vdW-DF-C09 run on Cu1 In1 in Imma finished: volume = 17.4 Å³ per atom
PET-OMAD-S (machine-learned potential) run on Mo1 N2 Nb1 in P6₃/mmc finished: elastic constant C44 = 232.4 GPa
DFT-PBEsol run on HgZn3S4 in Pm, at 4.5 GPa finished: lattice constant a = 6.269 Å, lattice constant b = 3.775 Å, lattice constant c = 6.609 Å, density = 5.574 g/cm³, mean distance to the nearest neighbour = 2.301 Å
DFT-r2SCAN run on As2 Mn2 Sr1 in P3̄m1 (remark: not the ground state) finished: density of states within about 0.2 eV of the Fermi level = 0.828 states/eV per atom, spin polarisation near the Fermi level = -39.92 %, largest spin moment on one atom = 3.206 μB [lab value: As2 Mn2 Sr1 (trigonal CaAl2Si2-type, P-3m1): ordered moment 3.6 μB (for Mn, neutron diffraction)]
DFT (LDA) run on body-centered cubic gold (remark: doubtful) finished: density = 19.56 g/cm³, mean distance to the nearest neighbour = 2.790 Å, mean distance from the Au site to its 8 nearest neighbours = 2.790 Å [lab value: Au (native gold, Fm-3m): density 19.3 g/cm³]
HSE06@PBE run on 2H-Si₀.₅Ge₀.₅ finished: computed band gap = 0.94 eV [lab value: Si0.5Ge0.5 (alloy, amorphous): optical gap 1.43 eV (film, hydrogenated a-Si,Ge:H, about 50 at.% Ge, magnetron sputtered, Tauc plot)]
DFT-PBE run on Ba3 P2 S1 Zn1 in P4/mmm, at 1 GPa finished: computed band gap = 0.28 eV
DFT-PBE run on Ag1 Al2 Ti1 in P4/mmm, at 1.5 GPa finished: volume = 16.0 Å³ per atom
optB86b-vdW run on 2H-tungsten(IV) selenide in P6₃/mmc finished: volume = 20.6 Å³ per atom [lab value: volume 20.26 Å³/atom (diffraction)]
PW91 run on ruthenium monosilicide in P6₃/mmc (remark: doubtful: it includes the strain energy of another functional's geometry) finished: energy relative to the P213 structure = 218.3 meV/atom
rev-vdW-DF2 run on HfZrSe3Te in P3m1, +1% biaxial strain in the (0001) plane finished: volume = 26.7 Å³ per atom
HSE06@PBE run on monoclinic lithium zirconium oxide in C2/c, +3% biaxial strain in the (001) plane, other dimensions held finished: computed smallest direct gap = 5.802 eV [lab value: unstrained Li2ZrO3 (C2/c): smallest direct gap 5.5 eV (powder, UV-vis diffuse reflectance)]
AM05 run on rock-salt zirconium monosulfide finished: density of states within about 0.2 eV of the Fermi level = 0.624 states/eV per atom, mean Fermi velocity = 8.226 10⁵ m/s
PET-OMat-S (machine-learned potential) run on half-Heusler ScPtSb finished: shear modulus (Hill average) = 51.60 GPa, Young's modulus (Hill average) = 133.6 GPa, elastic constant C11 = 162.5 GPa, elastic constant C12 = 81.37 GPa, elastic constant C44 = 60.59 GPa, Poisson's ratio (Hill average) = 0.295
DFT-PBE run on B1 Co1 Pt1 in Ima2 finished: density of states within about 0.2 eV of the Fermi level = 0.882 states/eV per atom
DFT-r2SCAN run on B6 Cr2 Th1 in Immm, -3% uniaxial strain along [001] finished: density of states within about 0.2 eV of the Fermi level = 0.320 states/eV per atom, energy relative to the unstrained cell = 14.57 meV/atom, uniaxial stress, positive in tension = -16.72 GPa
DFT-PBEsol run on Ga2 La1 in P6/mmm, on the lattice of SrGa2 finished: density of states within about 0.2 eV of the Fermi level = 0.581 states/eV per atom, mean Fermi velocity = 4.778 10⁵ m/s
DFT (LDA) run on Al5 Ta3 in P4/mmm finished: density of states within about 0.2 eV of the Fermi level = 0.458 states/eV per atom
DFT-PBEsol run on Ni2 Pd1 in Immm finished: net moment = 0.55 μB per atom
DFT-PBEsol run on tungsten(IV) sulfide, ultrathin sheet, +2% biaxial strain in its plane finished: energy relative to the unstrained cell = 12.27 meV/atom, mean in-plane stress, positive in tension = 3.450 N/m
DFT-PBE run on Hf1 O10 Y4 Zr1 in Amm2, +2.25% biaxial strain in the (100) plane finished: lattice constant a = 10.76 Å, lattice constant b = 4.209 Å, lattice constant c = 11.48 Å, density = 5.017 g/cm³, mean distance to the nearest neighbour = 2.149 Å, shortest distance from Y to its first shell of neighbours = 2.240 Å
DFT-PBE run on K2Sn2CS in P3m1, +6.75% shear strain between [1-100] and [0001] finished: density of states within about 0.2 eV of the Fermi level = 0.745 states/eV per atom, energy relative to the unstrained cell = 3.609 meV/atom, shear stress = 0.455 GPa
PBE+U run on C2 Fe1 Gd2 Rh5 in P4/mbm finished: net moment = 1.04 μB per atom
DFT-r2SCAN run on rock-salt scandium monoantimonide finished: volume = 25.4 Å³ per atom [lab value: volume 24.87 Å³/atom (diffraction)]